{"compound": "InPdRhZn", "space_group": "Cmm2, no. 35", "method": "PET-OMat-S (machine-learned potential)", "remark": "doubtful: it relaxed to a cell whose proportions differ from the given one's by over 8%", "volume per atom [Å³/atom]": 15.8}
{"compound": "La2CuAl3", "space_group": "P3m1", "method": "MACE-MPA-0 (machine-learned potential)", "remark": "without LO-TO splitting", "highest phonon wavenumber at q = 0 (without LO–TO splitting) [cm^-1]": 303}
{"compound": "10H-CSi", "space_group": "P3m1, no. 156", "method": "PBEsol", "remark": "without LO-TO splitting", "highest phonon wavenumber at q = 0 (without LO–TO splitting) [cm^-1]": 942, "observed": "CSi (3C (zinc blende), F-43m): highest zone-centre phonon = 797.5 cm⁻¹ (292 K, FTIR reflectance)"}
{"compound": "Sc3InO", "space_group": "Pmmm", "method": "HSE06", "average DOS within approximately ±0.2 eV of the Fermi level [states/eV per atom]": 0.410}
{"compound": "Zn3Se2Te", "space_group": "Imm2", "system": "-1.5% biaxial strain in the (001) plane", "method": "SevenNet-l3i5+D3(BJ) (machine-learned potential)", "strain energy E_s [meV atom⁻¹]": 1.731, "half-trace of the in-plane stress tensor (compression negative) [GPa]": -0.774}
{"compound": "Ca3Zn3BiP2H3", "space_group": "R3", "method": "PBEsol", "θ_D from the mean sound velocity [K]": 353.5}
{"compound": "trigonal Se", "space_group": "P3121", "system": "-3% biaxial strain in the (0001) plane, other dimensions held", "method": "r2SCAN+D3(BJ)", "remark": "doubtful: two programs disagree under rev-vdW-DF2", "theoretical bandgap [eV]": 0.97, "observed": "unstrained Se (P3121): band gap = 1.85 eV"}
{"compound": "Cl₂Mg", "space_group": "I-42d, no. 122", "method": "HSE06+BSE", "exciton binding energy (lowest direct state) [eV]": 1.360, "energy of the first bright exciton [eV]": 5.508, "n_BSE(589 nm)": 1.683, "observed": "Cl2Mg (hexagonal): refractive index = 1.59 (at 589 nm, lower of two listed values)"}
{"compound": "NbWS4", "space_group": "P2/m", "method": "rVV10", "average DOS within approximately ±0.2 eV of the Fermi level [states/eV per atom]": 0.555, "G_Hill [GPa]": 25.38, "Young's modulus (Voigt–Reuss–Hill average) [GPa]": 64.85, "Hill-averaged Poisson ratio": 0.278}
{"compound": "ordered Ta₁.₅Nb₀.₅Ru", "space_group": "Amm2, no. 38", "method": "r²SCAN", "volume per atom [Å³/atom]": 16.5}
{"compound": "Zn2SiO4-V", "space_group": "Imma", "method": "r²SCAN", "a [Å]": 5.736, "lattice parameter b [Å]": 11.50, "lattice constant c [Å]": 8.389, "ρ_calc [g/cc]": 5.350, "avg. NN distance r_NN [Å]": 1.789, "observed": "a = 5.74, b = 11.507, c = 8.396 Å (diffraction, on the paper's own axes), density = 5.34 g/cm³ (beta (modified spinel))"}
{"compound": "ordered Hf₀.₅Zr₁.₅P", "space_group": "I4mm, no. 107", "method": "PBEsol", "remark": "without LO-TO splitting", "highest phonon wavenumber at q = 0 (without LO–TO splitting) [cm^-1]": 343}
{"compound": "AuCu₂Nb₃Zn₆", "space_group": "Cmmm, no. 65", "method": "r2SCAN+SOC", "volume per atom [Å³/atom]": 14.7}
{"compound": "BeSeTeZn", "space_group": "R3m, no. 160", "system": "+3% uniaxial strain along [1-100]", "method": "MACE-MPA-0 (machine-learned potential)", "volume per atom [Å³/atom]": 23.6}
{"compound": "B19 NbPt", "method": "LDA", "volume per atom [Å³/atom]": 15.6}
{"compound": "GeMn₃", "space_group": "I4/mmm, no. 139", "system": "+1% biaxial strain in the (100) plane", "method": "PBEsol", "remark": "not the ground state", "frequency of the lowest Γ-point optical mode (negative values denote imaginary frequencies) [cm^-1]": 214.6}